Crystal & Space group & Case & experiment & Method & Volume [Å³/atom] \\
\hline
Ce-Rh-Cd compound CeRhCd2 & Cmcm, No. 63 & - & - & DFT (r2SCAN) & 22.2 \\
Mg-Ni compound Mg4Ni & I4/m, No. 87 & - & - & revTPSS & 18.6 \\
NbNiB3 (niobium nickel boride) & Cmcm, No. 63 & - & - & DFT (r2SCAN) & 8.8 \\
HfTi3N2 (hafnium titanium nitride) & Amm2, No. 38 & - & - & DFT (r2SCAN) & 13.1 \\
Al4 Cu8 In4 O1 S15 & P1, No. 1 & spin polarization neglected & - & HSEsol & 19.1 \\
Ca1 Ge1 N2 & Pbca, No. 61 & - & - & hybrid DFT (HSE06) & 13.3 \\
Li-Ni-Cu compound LiNi4Cu7 & P-1, No. 2 & - & - & DFT (r2SCAN) & 11.0 \\
CsCl-type TiBe & - & - & - & r2SCAN+rVV10 & 12.5 \\
Rb2SbBr5 & I4mm & - & - & r2SCAN+rVV10 & 36.5 \\
Sc2 Se2 Te1 & Immm, No. 71 & - & - & hybrid DFT (HSE06) & 27.0 \\
Sm3Ru2Ga3 & Cmcm & - & - & DFT (r2SCAN) & 21.0 \\
VMnCo4Si2 (vanadium manganese cobalt silicide) & R-3m, No. 166 & - & - & DFT (r2SCAN) & 11.1 \\
half-Heusler ZrCoSb & F-43m, No. 216 & - & - & DFT (r2SCAN) & 18.6 \\
Ti3IrN & Cmcm & - & - & DFT (r2SCAN) & 13.4 \\
ZrNiSi (zirconium nickel silicide) & Pnma, No. 62 & - & - & r2SCAN+rVV10 & 14.8 \\
K2Pd2Sb & R-3m & - & - & DFT (r2SCAN) & 37.9 \\
C3H4O2N2 & C2/c, No. 15 & - & volume 9.05 Å³/atom (190 K, diffraction) & r2SCAN+rVV10 & 8.4 \\
O6 Sc2 Te1 & P321, No. 150 & - & - & HSE06+D3 & 11.5 \\
Ti5Co6Al & Immm & - & - & DFT (r2SCAN) & 13.0 \\
CaWN3 (calcium tungsten nitride) & C2/m, No. 12 & - & - & DFT (r2SCAN) & 14.5 \\
Au2 Cd1 S1 Se3 Sn1 & Cm, No. 8 & - & - & r2SCAN+rVV10 & 25.9 \\
Tc-Co-In compound TcCo5In2 & I4/mmm, No. 139 & - & - & DFT (r2SCAN) & 13.7 \\
Mo5SiB2 & I4/mcm & - & volume 12.46 Å³/atom (diffraction) & DFT (r2SCAN) & 12.6 \\
PrAl22O34 (praseodymium aluminum oxide) & P1, No. 1 & - & - & DFT (r2SCAN) & 10.7 \\